Calculated properties

Within MS2, a sheet of WTe<sub>2</sub> is found to have an E<sub>vac</sub> − E<sub>VBM</sub> of 4.84 eV.
Within PBE+D3(BJ), GaBNP in P-6m2 is found to have a ΔE<sub>f</sub> of -0.08 eV/atom.
Within PBEsol, PbSb2O6-type SrSb<sub>2</sub>O<sub>6</sub> (remark: without LO-TO splitting) is found to have a highest optical phonon frequency at Γ of 648 cm-1.
Mn2AuZn in P4/mmm (+1.5% uniaxial strain along [110]) was studied in PBE (remark: not the ground state), where its average transverse strain equals -0.506 %.
Be3CS in P3m1 (-3.6% biaxial strain in the (0001) plane) was studied in HSE06@PBE, where its computed E<sub>g</sub> (direct) equals 2.939 eV.
MgZnO2 in P3m1 (-1.5% biaxial strain in the (0001) plane) was studied in PBE, where its cell volume per atom equals 12.1 Å³/atom.
A sheet of Mo2SSe3 was studied in rev-vdW-DF2 (remark: doubtful), where its electron affinity χ equals 3.82 eV.
Hg2Cd5S6Te in R3m was studied in PBE+D3, where its cell volume per atom equals 27.0 Å³/atom.
Within PBE, TaTiCSi in R3m is found to have a ΔE<sub>f</sub> of -0.60 eV/atom.
HfNF in F-43m was studied in PET-MAD-S 1.6 (machine-learned potential), where its lowest zone-center optical phonon frequency (negative if imaginary) equals 224.4 cm-1.
Within PBEsol, Li2TaNbO6 in R3 (-1.2% uniaxial strain along [11-20]) is found to have a computed band gap of 3.45 eV.
Measurements on unstrained SiC (6H, P63mc) find an electron mass of 0.69 m_e. 6H-SiC (+0.5% (0001) biaxial strain) was studied in PBEsol+D3(BJ), where its effective mass of electrons equals 0.47 mₑ.
GaAlNP in P3m1 (+1.6% (0001) biaxial strain, out-of-plane dimension fixed) was studied in SevenNet-l3i5 (machine-learned potential), where its total energy per atom referenced to zero strain equals 4.584 meV/atom and its average in-plane stress (σ<sub>xx</sub> + σ<sub>yy</sub>)/2 (tensile > 0) equals 2.920 GPa.
Within PBEsol, InGa<sub>2</sub>AlO<sub>6</sub> in Cm is found to have a cell volume per atom of 11.2 Å³/atom.
alpha-Ga2O3 in R-3c was studied in PBE, where its harmonic average of the effective mass of holes over crystal directions equals 1.411 mₑ.
delta-HAlO<sub>2</sub> in Pmn2<sub>1</sub> was studied in PBE, where its elastic-constant Debye temperature T<sub>D</sub> equals 1041 K.
Within PBE, WMoCo<sub>6</sub> in P-6m2 (+2% [0001] uniaxial strain, lateral dimensions fixed) is found to have a mean nearest-neighbor separation of 2.501 Å, a shortest Mo–neighbor distance in the first coordination shell of 2.552 Å and a longest center-to-vertex distance in the Mo coordination polyhedron of 2.573 Å.
Ag5CuSn2 in Pmm2 (+1.5% uniaxial strain along [100]) was studied in r2SCAN, where its cell volume per atom equals 18.1 Å³/atom.
Within TPSS, SnSi<sub>5</sub>C<sub>6</sub> in P3m1 (remark: doubtful: it includes the strain energy of another functional's geometry) is found to have a ΔE<sub>f</sub> of -0.09 eV/atom.
As measured, Pt (Fm-3m) has a C44 of 73.4 GPa (single crystal, 300 K, inelastic X-ray scattering). Within r2SCAN, Pt in Fm-3m is found to have a c<sub>44</sub> of 63.60 GPa.
As measured, Rh (Fm-3m) at ambient pressure has a melting point of 2237 K (CRC Handbook value). Within PBEsol, Rh in Fm-3m (at 7.5 GPa) is found to have a N(E) within ~0.2 eV of E<sub>F</sub> of 1.205 states/eV per atom, an average electron speed at the Fermi level of 6.462 10⁵ m/s and a melting temperature T<sub>m</sub> of 2493 K.
Within PBEsol, Lu<sub>2</sub>CuS<sub>4</sub> in I4/mmm (in the unit cell of Ce<sub>2</sub>CuS<sub>4</sub>) (remark: doubtful) is found to have a N(E) within ~0.2 eV of E<sub>F</sub> of 0.170 states/eV per atom.
CdZnSe<sub>2</sub> in R3m (in the unit cell of CdZnS<sub>2</sub>) was studied in MACE-MPA-0 (machine-learned potential), where its lowest zone-center optical phonon frequency (negative if imaginary) equals 22.30 cm-1.
Within PBE0@PBE, α-Sn2P2O7 in P21/c (-1.5% biaxial strain in the (001) plane) is found to have a computed band gap of 4.87 eV.
Within PBEsol, vacancy-ordered double perovskite Cs<sub>2</sub>HfCl<sub>6</sub> is found to have a bulk modulus of 14 GPa.
YAlO<sub>3</sub> in R-3c (+1% (0001) biaxial strain) was studied in PBEsol (remark: doubtful), where its lowest zone-center optical phonon frequency (negative if imaginary) equals 42.89 cm-1.
BaSrZr<sub>2</sub>O<sub>6</sub> in Pmm2 was studied in rigid-ion Morse (force field) (remark: doubtful), where its lowest zone-center optical phonon frequency (negative if imaginary) equals 75.83 cm-1.
In experiments on Mn (α, I-43m), the density is 7.43 g/cm³ (298 K). Mn in Fm-3m (initially FCC) was studied in PBEsol, where its unit cell dimension a equals 3.460 Å, its crystallographic density D<sub>x</sub> equals 8.809 g/cm³, its mean nearest-neighbor separation equals 2.447 Å and its shortest Mn nearest-neighbor distance equals 2.447 Å.
Within PBE+D3(BJ), VMoS3Se in P3m1 is found to have a ΔE<sub>f</sub> of -0.93 eV/atom.
MgZnSn<sub>2</sub>O<sub>6</sub> in R3 was studied in PW91, where its computed band gap equals 2.17 eV.
Within MACE-MPA-0+D3(BJ) (machine-learned potential), SnTeO<sub>4</sub> in Cmmm is found to have a lowest zone-center optical phonon frequency (negative if imaginary) of -113.3 cm-1.
Measurements on CaTiO3 (Pnma) find a formation enthalpy of -1660.6 kJ/mol, or -3.4422 eV/atom (298 K). Within PBEsol, CaTiO<sub>3</sub> in P4mm is found to have a ΔE<sub>f</sub> of -3.23 eV/atom.